First-principles data

crystal & symmetry & case & functional & remark & result & experimental value \\
\hline
Ag$_{2}$GaSe$_{2}$I & Cc, no. 9 & - & r2SCAN+rVV10 & - & DOS effective mass of electrons m$_{de}$ 0.20 m0; minimum directional electron effective mass 0.16 m0; largest principal value of the conduction-band effective mass tensor 0.23 m0; energy of the next band above the CBM at the same k-point, relative to the CBM 1.63 eV; m*$_{DOS}$,h 1.11 m0; effective hole mass m$_{h}$* along the direction of smallest mass 0.49 m0 & - \\
AlO(OH) & Pmn21 & - & r2SCAN+rVV10 & - & formation energy from the elements -2.52 eV per atom & AlO(OH) (boehmite, Cmcm): formation enthalpy = -1000 kJ/mol (298 K) \\
Th2In & I4/mcm & - & linear response in r2SCAN & - & electron-phonon coupling constant λ (r2SCAN) 0.42 & - \\
Li$_{4}$Si$_{2}$H & Cmmm, no. 65 & - & r2SCAN & - & ρ$_{calc}$ 1.55 g/cm3; energy relative to competing phases -5 meV atom⁻¹; cohesion energy 2.88 eV per atom; Fermi-level density of states 0.08 per eV per atom & - \\
H3AsO3 & R3c & - & r2SCAN+rVV10 & - & average volume per atom 10.6 Å³/atom & - \\
sodium metaborate & R-3c, no. 167 & - & r2SCAN & - & high-frequency dielectric constant ε$_{∞}$ 2.37; minimum optical vibrational frequency 61 cm^-1; highest phonon frequency at Γ with the non-analytical term correction 1582 cm^-1; Pekar factor 1/ε$_{∞}$ − 1/ε_0 0.274 & - \\
Mg$_{2}$Ir$_{3}$Zn & P6$_{3}$/mmc, no. 194 & - & r2SCAN & - & formation energy from the elements -0.28 eV per atom & - \\
ordered InGe$_{0.5}$Si$_{0.5}$O$_{3}$ & C2, no. 5 & - & a calculation of effective masses (r2SCAN on HSE06's structure, without spin-orbit coupling) & - & magnitude of the exchange splitting of the valence band edge 0.00 eV & - \\
cerium(III) nitride & Fm-3m, no. 225 & - & r2SCAN & - & average volume per atom 16.4 Å³/atom & volume = 15.73 Å³/atom (diffraction) \\
(NO$_{2}$)ClF$_{6}$ & Cmmm, no. 65 & - & HSE06 & - & calculated minimum direct energy gap 3.76 eV & - \\
YSc$_{2}$S$_{3}$ & P6$_{3}$/mmc, no. 194 & - & r2SCAN & - & net magnetization 0.00 μ_B/atom & - \\
CsTa(BO3)2 & R-3m & - & r2SCAN & - & shear elastic modulus 41 GPa; tensile modulus 102 GPa & - \\
La2Lu3Pd2Ag2 & I4/mmm & element: La & r2SCAN, harmonic & - & softest optical mode frequency at the Γ point (r2SCAN, negative for an unstable mode) 29 cm^-1; r2SCAN maximum zone-center phonon frequency without the nonanalytic correction 135 cm^-1; softest cell-doubling zone-boundary phonon in r2SCAN (imaginary frequencies given as negative) 14 cm^-1; wavenumber of the largest imaginary mode at the r²SCAN level (written as negative, 0 if absent) 0 cm^-1; highest r2SCAN phonon frequency 136 cm^-1; average phonon frequency ⟨ω⟩ calculated with r2SCAN 79 cm^-1 & - \\
Na$_{5}$CaSnSb & P-6m2, no. 187 & - & r2SCAN+rVV10 & - & average volume per atom 30.2 Å³/atom & - \\
CaZn2 & P63/mmc & - & r2SCAN & - & ρ$_{calc}$ 4.86 g/cm3; energy relative to competing phases 21 meV atom⁻¹; cohesion energy 1.97 eV per atom; Fermi-level density of states 0.43 per eV per atom & - \\
Ca(HSeO$_{3}$)$_{2}$·H$_{2}$O & P-1, no. 2 & - & HSE06 & - & calculated bandgap energy 5.81 eV & - \\
KHfF5 & Pnma & - & r2SCAN, of the electrons alone, at long wavelengths & - & RI 1.431; birefringence magnitude 0.028 & - \\
Mo$_{2}$CoGa$_{2}$B$_{2}$ & Cmmm, no. 65 & - & a learned potential, quasi-harmonic to first order, on a structure that the potential relaxed and DFT didn't & - & coefficient of linear thermal expansion parallel to c at 300 K (machine learning force field) 10.6 10⁻⁶/K & - \\
AgHgScI$_{6}$ & P312, no. 149 & - & r2SCAN+rVV10, averaged at 300 K & - & average effective mass of holes 0.63 m0 & - \\
MgPd2Cd & Fm-3m & - & r2SCAN & - & formation energy from the elements -0.59 eV per atom & - \\
InTeI & Cmc2$_{1}$, no. 36 & - & r2SCAN & - & conduction-band effective mass 0.22 m0 & - \\
anhydrite (anhydrous calcium sulfate) & - & - & r2SCAN & without LO-TO splitting & ω$_{max}$(Γ) 1151 cm^-1 & highest zone-centre phonon = 1160 cm⁻¹ (Raman) \\
Sr2Ca4N3Cl3 & P-3m1 & - & r2SCAN & - & calculated bandgap energy 2.46 eV & - \\
NaHCl$_{2}$ & C2/m, no. 12 & - & r2SCAN+rVV10 & - & K$_{0}$ 15 GPa & - \\